Calculated properties

Formula  Space group  Case  Functional  Remark  Result  expt.
NV  Fm-3m, No. 225  -  MACE-MPA-0 (machine-learned potential)  -  V/N 8.4 Å³ per atom  volume = 8.79 Å³/atom (diffraction)
B2 CuZr  -  -  PBEsol  -  V/N 16.9 Å³ per atom  -
PtFe4O5  P2/m  -  r2SCAN  -  net magnetic moment μ 0.37 μB/atom  -
C2GeSi3  P63mc, No. 186  -  PBEsol  -  electronic DOS in a window of about ±0.4 eV centered on the Fermi energy 0.265 states/eV per atom  -
Nb2CSi  Pmc21  -  PET-OMAD-S (machine-learned potential)  -  B0 164 GPa  -
AlCu2InO4  C2/m, No. 12  -  PBEsol  -  V/N 11.7 Å³ per atom  -
C3N3Nb4Zr2  P3m1, No. 156  biaxially strained by -1.2% in the (10-10) plane  SevenNet-0 (machine-learned potential)  -  E_strain 4.155 meV atom⁻¹; avg. in-plane stress (+ = tension) -4.780 GPa  -
YCo5  P6/mmm  -  PBE  -  V/N 13.7 Å³ per atom  volume = 13.88 Å³/atom (diffraction)
Al4As5Ga2P  Cm, No. 8  -  PW91  -  V/N 23.4 Å³ per atom  -
δ-TaN  Fm-3m  -  LAK  -  computed energy gap 0.00 eV  band gap = 0 eV (NaCl type, a metal, no gap)
PbSiSb2  R3m  -  PBE  -  electronic DOS in a window of about ±0.2 eV centered on the Fermi energy 0.412 states/eV per atom; average band velocity magnitude at EF 6.369 10⁵ m/s  -
InGaS2  -  sheet, +1.5% uniaxial strain in its plane, at right angles to a shortest lattice vector  PBE0@PBE  -  computed energy gap 3.43 eV  -
Se2W  -  nanosheet, under an in-plane biaxial strain of +2%  PBEsol  -  E_strain 11.20 meV atom⁻¹; average in-plane stress (tensile positive) 2.829 N/m  -
ScY2AlN4  P-42m  -  PBEsol  -  B0 138 GPa  -
O2Sb  P42/mnm, No. 136  -  PBE+D3  doubtful: it includes the strain energy of another functional's geometry  ΔE relative to C2/c 172.3 meV atom⁻¹  -
B3Mn7Zn5  Pmma, No. 51  -  PBE  -  net magnetic moment μ 1.00 μB/atom  -